DFT results

| Crystal | Space group | Case | Functional | Remark | Result | observed |
|---|---|---|---|---|---|---|
| rhombohedral HgZnTe₂ | No. 160 | - | Stillinger-Weber (force field) | - | average volume per atom 31 Å^3/atom | - |
| trigonal Bi₆Te₅Se | No. 156 | - | PBE+D3(BJ) | - | a-axis length 4.388 Å; length of lattice vector c 23.64 Å; theoretical density 8.300 g/cm3; mean nearest-neighbour distance 3.082 Å; distance from bismuth to the closest atom in its first coordination shell 3.051 Å; d_max from Bi to its first coordination shell 3.247 Å | - |
| tetragonal hafnium titanate | No. 119 | - | PBE | - | conduction-band effective mass 0.82 mₑ | - |
| rhombohedral Hf₂CN | No. 166 | ε_biax = +0.5% in the (0001) plane | PBE | - | near-Fermi-level density of states (DOS, window half-width ≈ 0.2 eV) 0.216 states/eV per atom; mean magnitude of the group velocity on the Fermi surface 9.185 10⁵ m/s | - |
| corundum-type gallium oxide | - | uniaxially strained by +2% along [0001] | PET-OMAD-S (machine-learned potential) | - | average volume per atom 10 Å^3/atom | unstrained Ga2O3 (C2/m): volume = 10.44 Å³/atom (273 K, diffraction) |
| tetragonal zirconium germanate | No. 115 | - | PW91 | doubtful | mh* (harmonic average over directions) 1.609 mₑ | - |
| β-quartz silica | - | ε_biax = +3% in the (101̄0) plane | MACE-MPA-0 (machine-learned potential) | without LO-TO splitting | highest phonon wavenumber at q = 0 (without LO–TO splitting) 1141 1/cm | unstrained SiO2 (P42/mnm): highest zone-centre phonon = 966.2 cm⁻¹ (Raman) |
| As2Si3O9 | P63/m | - | PBE+D3(BJ) | - | calculated smallest direct gap 5.016 eV | - |
| trigonal SnSi₂C₃ | No. 156 | ε_biax = -2% in the (0001) plane | revTPSS | - | average volume per atom 12 Å^3/atom | - |
| trigonal Cu₄S₃Se | No. 156 | - | PBE | - | heat of formation -0.2 eV/atom | - |
| Zn3MoN4 | Pmc21 | - | r2SCAN | - | theoretical density 5.790 g/cm3; mean nearest-neighbour distance 1.880 Å; a-axis length 6.599 Å; lattice constant b 5.647 Å; length of lattice vector c 5.358 Å | - |
| monoclinic FePt₃Ni₂ | No. 10 | ε_biax = -1.6% in the (001) plane | PBEsol | - | a-axis length 7.608 Å; lattice constant b 2.635 Å; length of lattice vector c 8.145 Å; theoretical density 16.43 g/cm3; mean nearest-neighbour distance 2.583 Å; distance from platinum to the closest atom in its first coordination shell 2.567 Å | - |
| orthorhombic Mn₃Rh₂O₈ | No. 64 | - | r2SCAN | - | highest spin magnetic moment among all atomic sites 3.940 μ_B | - |
| rhombohedral PtPdNi₂ | No. 160 | - | EAM (force field) | - | average volume per atom 13 Å^3/atom | - |
| orthorhombic GeTeSe₄ | No. 65 | external pressure of 1.5 GPa | PBE | - | near-Fermi-level density of states (DOS, window half-width ≈ 0.2 eV) 0.607 states/eV per atom | - |
| cubic stannous fluoride | No. 225 | - | r2SCAN | doubtful: it includes the strain energy of another functional's geometry | relative energy E_rel (reference: P41212 structure) 114.2 meV/atom | - |
| orthorhombic Ti₂NbCN₂ | No. 38 | ε_biax = -1% in the (100) plane | r2SCAN | - | d_max from C to its first coordination shell 2.175 Å; strain perpendicular to the (100) plane 0.382 % | - |
| WRe3O12 | Pmm2 | - | rVV10 | - | a-axis length 3.775 Å; lattice constant b 3.799 Å; length of lattice vector c 14.05 Å; theoretical density 7.700 g/cm3; mean nearest-neighbour distance 1.821 Å; distance from tungsten to the closest atom in its first coordination shell 1.713 Å | - |
| W₂Se₃Te | - | 2D form, biaxial in-plane strain ε = +1.6% | r²SCAN+SOC | - | calculated smallest direct gap 1.007 eV | - |
| Ti2Rh5Co2Al5 | P4mm | - | SevenNet-l3i5 (machine-learned potential) | without LO-TO splitting | highest phonon wavenumber at q = 0 (without LO–TO splitting) 377 1/cm | - |
| CoCu | Imma | - | PET-OMat-S (machine-learned potential) | - | arithmetic mean of the Voigt and Reuss shear moduli 68.32 GPa; aggregate Young's modulus Y (VRH) 180.8 GPa; highest zone-center phonon frequency of the computed cell 281.5 1/cm; energy relative to the ordered R3̄m structure 17.23 meV/atom; Poisson's ratio from the Hill-averaged bulk and shear moduli 0.323; polycrystalline longitudinal sound velocity 5.397 km s⁻¹ | - |
| trigonal FeMn₂ | No. 164 | - | rVV10 | doubtful; without LO-TO splitting | highest phonon wavenumber at q = 0 (without LO–TO splitting) 280 1/cm | - |
| orthorhombic BaSrSnZrO₆ | No. 47 | - | PBEsol | without LO-TO splitting | highest phonon wavenumber at q = 0 (without LO–TO splitting) 779 1/cm | - |
| 19H-silicon carbide | - | ε_biax = +0.5% in the (101̄0) plane | Tersoff (force field) | - | average volume per atom 10 Å^3/atom | unstrained SiC (P3m1): volume = 10.34 Å³/atom (diffraction) |
| wurtzite gallium phosphide | - | uniaxially strained by +2.4% along [112̄0] | PBE | - | strain energy 4.771 meV/atom; uniaxial normal stress (compression negative) 3.011 GPa | - |
| cubic Mg₃ZnO₄ | No. 215 | ε_biax = -1% in the (001) plane | PBE | - | theoretical density 3.454 g/cm3; mean nearest-neighbour distance 1.988 Å; distance from oxygen to the closest atom in its first coordination shell 1.984 Å; d_max from O to its first coordination shell 2.015 Å; strain perpendicular to the (001) plane 1.386 % | - |
| TiVMnNi | P4mm | - | PET-OMat-S (machine-learned potential) | without LO-TO splitting | highest phonon wavenumber at q = 0 (without LO–TO splitting) 331 1/cm | - |
| orthorhombic Fe₂Pt₃Ni₃ | No. 65 | - | PBE | - | a-axis length 7.587 Å; lattice constant b 7.608 Å; length of lattice vector c 3.644 Å; theoretical density 13.78 g/cm3; mean nearest-neighbour distance 2.600 Å; distance from platinum to the closest atom in its first coordination shell 2.631 Å | - |
| hexagonal Mn₃Sn | No. 194 | - | PBE | - | a-axis length 5.448 Å; length of lattice vector c 4.313 Å; theoretical density 8.494 g/cm3; mean nearest-neighbour distance 2.529 Å | a = 5.676, c = 4.531 Å (Powder XRD of crushed crystals) |
| rhombohedral KCu₃O₂ | No. 166 | - | PBE | - | average volume per atom 18 Å^3/atom | - |
| orthorhombic Si₅C₄Ge | No. 44 | - | LDA | doubtful: it includes the strain energy of another functional's geometry | heat of formation 0.0 eV/atom | - |
| tetragonal TiYSc₂O₆ | No. 123 | - | MACE-MPA-0 (machine-learned potential) | - | heat of formation -2.7 eV/atom | - |